Simulation summary

1. Ni9Zn2Ge in P4/mmm: r2SCAN nearest neighbours (Ni–Ge) 2.49 Å, nearest neighbours (Ni–Ni) 2.49 Å, nearest neighbours (Ni–Zn) 2.49 Å
2. AlMg2 in C2/m, no. 12: r2SCAN permittivity at 633 nm (ε1) -36, permittivity at 633 nm (ε2) 15
3. MgO4V2 in P1, no. 1: r2SCAN+U energy above hull 56 meV/atom, density 4.24 g/cm³ [observed: MgO4V2 (spinel, Fd-3m): density 4.246 g/cm³ (X-ray density)]
4. C12H8O3 in P-1, no. 2: r2SCAN+rVV10 elastic constant (C45) -3.8 GPa, elastic constant (C46) 2.1 GPa, elastic constant (C56) -6.0 GPa
5. Al3FeSi2 in Pbcn, no. 60, 57Fe Mössbauer parameters: r2SCAN isomer shift against α-iron (Fe) 0.13 mm/s, quadrupole splitting (Fe) 0.17 mm/s, field gradient Vzz (Fe) 0.97 ×10²¹ V/m², field gradient's asymmetry (Fe) 0.50
6. IrPt2Cu in Cmmm: r2SCAN states at the Fermi level 0.68 per eV per atom
7. C12H14N4S2 in P-1, no. 2: r2SCAN+rVV10 mean Bader basin volume (C) 9.1 Å³, mean Bader basin volume (H) 6.4 Å³, mean Bader basin volume (N) 15.5 Å³, mean Bader basin volume (S) 24.9 Å³
8. In5Mg4Sn2 in P2/m, no. 10: r2SCAN wavelength (dip in reflectance) 450 nm, reflectance (dip in reflectance) 76 %
9. LaNi2Si4Y in Amm2, no. 38: r2SCAN states at the Fermi level per eV per atom of its element (La 5d) 0.47, states at the Fermi level per eV per atom of its element (La 4f) 0.082, states at the Fermi level per eV per atom of its element (Y 4d) 0.46, states at the Fermi level per eV per atom of its element (Ni 3d) 0.35, states at the Fermi level per eV per atom of its element (Si 3p) 0.21
10. BaZrAs2 in R3m: r2SCAN+rVV10 reflectance (450 nm) 32 %, reflectance (550 nm) 28 %, reflectance (633 nm) 37 %, reflectance (650 nm) 40 %
11. AlPb3Zr5 in P63/mcm, no. 193: r2SCAN colour CIELAB (L*) 76, colour CIELAB (a*) 1, colour CIELAB (b*) 5, colour CIELAB (C*) 5
12. CsRuH2Cl8 in C2/m: r2SCAN+rVV10 energy of formation -0.98 eV per atom
13. NbPtTa3 in P21/m, no. 11: r2SCAN unscreened plasma energy of free electrons 4.23 eV, least unscreened plasma energy over polarisations 3.50 eV, lowest plasmon 21.89 eV, plasmonic quality −ε1/ε2 at 633 nm 0.24, sunlight absorbed by an opaque piece 35 %, daylight through a 10 nm film 18 %
14. MgSc4 in I4/m, no. 87: r2SCAN quadrupole coupling size (Mg) 0.382 MHz, highest NQR line (Mg) 0.115 MHz
15. AgGa2Sr5 in I4/mcm, no. 140: r2SCAN field gradient Vzz (Ag) -4.77 ×10²¹ V/m², field gradient's asymmetry (Ag) 0.00, field gradient Vzz (Ga) -6.36 ×10²¹ V/m², field gradient's asymmetry (Ga) 0.70, quadrupole coupling size (Ga) 26.3 MHz, highest NQR line (Ga) 14.2 MHz
16. scheelite-type BiNaO8W2 in I-4, no. 82: r2SCAN shifted to the HSE06 gap with spin–orbit coupling refractive index at long wavelengths 2.18, electronic permittivity 4.73, refractive index at 589 nm 2.25, birefringence at long wavelengths 0.071, birefringence at 589 nm 0.087, Abbe number 21
17. Pt12In3Ga in P4/mmm: r2SCAN plasma frequency 4.15 eV, rms Fermi velocity 3.70 ×10⁵ m/s, resistivity times mean free path 11.6 ×10⁻¹⁶ Ω m², lowest plasma frequency 3.57 eV, highest plasma frequency 4.41 eV, resistivity times mean free path along best axis 10.4 ×10⁻¹⁶ Ω m²
18. K4ThMo4O16 in I41/a: r2SCAN with spin–orbit coupling valence spin splitting 0.00 meV, valence spin splitting coefficient α 0.00 eV Å, conduction spin splitting 0.00 meV, conduction spin splitting coefficient α 0.00 eV Å
19. La4O4Se2S in Amm2: r2SCAN mean Bader basin volume (La) 19.8 Å³, mean Bader basin volume (O) 14.4 Å³, mean Bader basin volume (Se) 30.8 Å³, mean Bader basin volume (S) 29.6 Å³
20. 4H-Cu: r2SCAN absorption of a small sphere in water (400 to 700 nm) 23 μm²/μm³, absorption of a small sphere in water (700 to 1350 nm) 2.9 μm²/μm³
21. C2H5NO in R3c, no. 161: r2SCAN+rVV10 energy of formation -0.46 eV per atom
22. C8H16N2O4 in P21, no. 4: r2SCAN+rVV10 shifted to the HSE06 gap refractive index at long wavelengths 1.57, electronic permittivity 2.47, refractive index at 589 nm 1.59, birefringence at long wavelengths 0.057, birefringence at 589 nm 0.059, Abbe number 59
23. C7H7NO5S in P-1, no. 2: r2SCAN+rVV10 volume 9.9 Å³ per atom [observed: volume 10.45 Å³/atom (130 K, diffraction)]
24. Li3Np2ScSe6 in C2/m, no. 12: r2SCAN shifted to the HSE06 gap calculated onset above band gap 0.47 eV, onset of direct absorption at 10 per μm 1.92 eV, direct absorption at 589 nm 14 per μm, efficiency of an ideal solar cell 0.5 μm thick by direct absorption 19.0 %